According to HSE06, Cr1 Mo1 V2 (#225) (-0.75% uniaxial strain along [110]) has a density of states within about 0.2 eV of the Fermi energy of 0.653 states/eV per atom and an average Fermi velocity of 6.248 10⁵ m/s.
At the r2SCAN+SOC level, ordered BaCa4Zn0.5Cd0.5 (#139) shows a density of states within about 0.4 eV of the Fermi energy of 1.071 states/eV per atom.
According to rev-vdW-DF2, 1T-palladium diselenide (#164) has a density of states within about 0.2 eV of the Fermi energy of 0.423 states/eV per atom.
At the LDA level, NaLiIn2Te4 (I-4) shows a calculated minimum direct energy gap of 1.384 eV.
According to PET-OMAD-S (machine-learned potential), half-Heusler titanium cobalt antimonide (+0.8% biaxial strain in the (001) plane) has a directionally averaged lattice thermal conductivity κ_L at 300 K of 17.47 W/(m K), a lattice thermal conductivity perpendicular to the c axis at 300 K of 17.34 W/(m K), a lattice contribution to the c-axis thermal conductivity at 300 K of 17.74 W/(m K) and a directionally averaged lattice thermal conductivity at 300 K without isotope scattering of 17.80 W/(m K). Experimentally, unstrained TiCoSb (F-43m) has a thermal conductivity of 25 W/(m K) (300 K) and a thermal conductivity of 19 W/(m K) (polycrystal, 295 K).
According to LDA, BeZn3Te4 (P-4m2) (+1.2% biaxial strain in the (100) plane) has an energy relative to the unstrained structure of 2.423 meV/atom and a mean in-plane stress (negative in compression) of 1.321 GPa.
At the DD-RSH-CAM level, Ge1 H2 Se1 (#8) (on the lattice of GeSH2) shows a calculated minimum direct energy gap of 3.648 eV.
According to PBEsol, Au1 Ca1 Cu1 La1 (#216) (remark: without LO-TO splitting) has a highest Γ-point phonon frequency of 177 1/cm.
At the r2SCAN level, Ba3 Ge2 Mg1 (#224) shows a heat of formation of -0.38 eV atom⁻¹.
According to PBEsol, O5 S3 Sc4 (#8) (remark: doubtful) has an electron band mass of 1.12 m0.
According to HSE06, Ta2PdSb3 (P-4m2) has an elastic stiffness coefficient c33 of 248.0 GPa, an elastic stiffness coefficient c44 of 58.59 GPa, a ν_VRH of 0.319, a longitudinal sound speed in the polycrystalline material of 4.455 km s⁻¹, a transverse wave speed c_T in a polycrystalline solid of 2.299 km s⁻¹ and a Debye characteristic temperature from elastic data of 281.9 K.
At the HSE06 level, Co1 Mn2 Sn1 (#216) (-2% biaxial strain in the (111) plane) shows a density of states within about 0.2 eV of the Fermi energy of 0.225 states/eV per atom, an energy relative to the unstrained structure of 9.241 meV/atom and a mean in-plane stress (negative in compression) of -5.163 GPa.